V$_2$O$_5$ (vanadium oxide) (space group P-1, #2), at 12 GPa by PBEsol -> volume 11.0 Å³/atom; vs experiment: V2O5 (Pmmn) at ambient pressure: volume 12.65 Å³/atom (diffraction)
SbGaN$_2$ (space group R3m, #160) by PBEsol -> volume 14.2 Å³/atom
MgZn$_2$Sb$_2$ (magnesium zinc antimonide) (space group P-3m1, #164) by PBEsol -> volume 23.0 Å³/atom
zircon-type LuVO$_4$ (space group I4$_1$/amd, #141) by B3LYP+SOC -> volume 13.1 Å³/atom; vs experiment: volume 12.80 Å³/atom (298 K, diffraction)
Xe (space group P6$_3$/mmc, #194), at 1.5 GPa by vdW-DF3-opt1 -> volume 46.1 Å³/atom
MgV$_4$InN$_2$ (magnesium vanadium indium nitride) (space group P-6m2, #187) by r2SCAN -> volume 12.9 Å³/atom
Ti$_2$WAl$_3$ intermetallic (space group R-3m, #166) by r2SCAN -> volume 16.2 Å³/atom
TaZr$_2$CN$_2$ (space group Imm2, #44) by HSE06 -> volume 11.7 Å³/atom
GaAl$_3$BAs$_5$ (space group R3m, #160) by HSE06 -> volume 21.1 Å³/atom
Ti$_2$Pt$_2$PbSi (titanium platinum lead silicide) (space group R3m, #160) by vdW-DF-cx -> volume 18.8 Å³/atom
CaLuSeS (space group R3m, #160) by HSE12s -> volume 22.4 Å³/atom
ordered LaIn$_{0.5}$Ga$_{0.5}$O$_3$ (space group R-3, #148) by PBE0 -> volume 12.9 Å³/atom